Simulation summary

Cr₄W₄Ta (I4/mmm, tetragonal), at 12 GPa by r2SCAN+rVV10 => atomic volume 13.6 Å3/atom
SnTaMoS6 (P3m1), at 3 GPa by PBEsol+DMFT => maximum PM-phase persistent d-shell moment 0.205 μB, largest instantaneous d-shell magnetic moment 1.835 μB, ratio of the quasiparticle effective mass to the band mass 1.082
Hg3ZnTe4 (Pc) by Stillinger-Weber (force field) => atomic volume 32.3 Å3/atom
IrUSi (Pnma, orthorhombic), (001)-plane biaxial strain: +1% by EV93 => magnetic moment 0.45 Bohr magnetons per atom
Al₄Pt₃Ru (P4/mmm, tetragonal) by DFT (r2SCAN) => atomic volume 14.0 Å3/atom
MoWNbTa (P4/nmm, tetragonal) by rev-vdW-DF2 => mean density of states in a window of roughly ±0.4 eV centred on E_F 0.719 states/eV per atom
Rh₂CaS₆ (P3̄1m, trigonal) by DFT (PBEsol) => atomic volume 18.5 Å3/atom
Sn2S3Te (P3m1) by rev-vdW-DF2 => atomic volume 25.2 Å3/atom
Ga₂AlIn₅PAs₇ (Pm, monoclinic), under biaxial strain of -4.5% in the (100) plane, other dimensions fixed by hybrid DFT (HSE06) => calculated band gap 1.16 eV
GaV₃ (P6₃/mmc, hexagonal) by DFT-LDA (remark: without LO-TO splitting) => highest phonon wavenumber at q = 0 (without LO–TO splitting) 308 cm⁻¹
VBr3 (C2/m), no spin by r2SCAN+D3(BJ) => atomic volume 25.1 Å3/atom
Zr₂Hf₂CN₃ (R3̄m, rhombohedral) by PET-MAD-S 1.6 (machine-learned potential) => bulk modulus K 204 GPa
CdLi₄N₂ (C2/m, monoclinic), under biaxial strain of +2.4% in the (0001) plane, other dimensions fixed by DFT (r2SCAN) (remark: doubtful) => Im(ñ) at 589 nm 0.226
PdAu2Sn4 (R-3m) by HSE12s => mean density of states in a window of roughly ±0.2 eV centred on E_F 0.366 states/eV per atom
AlIn₂NAs₂ (P3̄m1, trigonal) by revTPSS => mean density of states in a window of roughly ±0.2 eV centred on E_F 0.342 states/eV per atom
Au₂Ba (Imma, orthorhombic), cell parameters taken from BaHg₂ by SOGGA => mean density of states in a window of roughly ±0.4 eV centred on E_F 0.344 states/eV per atom
FeCo₂Si (Fm3̄m, cubic), [001], [110] shear strain component = +1.8% by optPBE-vdW => average v_F 2.080 10⁵ m/s, spin polarization around the Fermi energy -69.19 %, largest single-site spin moment (m_max) 2.728 μB, strain energy per atom 1.396 meV per atom, τ 2.187 GPa; vs experimental value: unstrained FeCo2Si (L2_1 full Heusler, Fm-3m): ordered moment = 2.6 μB (for Fe, 300 K, XMCD at L2)
IrTi₅ (P4/mmm, tetragonal) by vdW-DF => mean density of states in a window of roughly ±0.2 eV centred on E_F 1.259 states/eV per atom
Ru2PtCu4Al3 (P3m1) by DFT (PBEsol) => atomic volume 14.6 Å3/atom
RhCu11 (C2/m) by DFT (PBEsol) => mean density of states in a window of roughly ±0.4 eV centred on E_F 0.396 states/eV per atom, arithmetic mean of the Voigt and Reuss shear moduli 58.42 GPa, E_VRH 157.9 GPa, Poisson's ratio (Voigt–Reuss–Hill average) 0.351, speed of sound (longitudinal, polycrystalline) 5.152 km s⁻¹, isotropic aggregate V_S 2.466 km s⁻¹
Sc2HfZr3Zn6 (I4mm) by r2SCAN+SOC => mean density of states in a window of roughly ±0.4 eV centred on E_F 0.651 states/eV per atom
RbCsI₂O₆ (Pm, monoclinic) by HSE06+BSE => binding energy E_bind of the lowest momentum-direct exciton 0.861 eV, energy of the first bright exciton 3.470 eV, onset energy of strong light absorption (abs. coeff. 10/μm) 3.434 eV, reflectivity at 589 nm 10.16 %, 589 nm refractive index 1.936
eta-Cu2In (P63/mmc) by hybrid DFT (HSE06) => mean density of states in a window of roughly ±0.2 eV centred on E_F 0.145 states/eV per atom
CdSrS₂O₈ (R3̄, rhombohedral), cell parameters taken from SrMgS₂O₈ by DFT (r2SCAN) => electron effective mass 0.60 m₀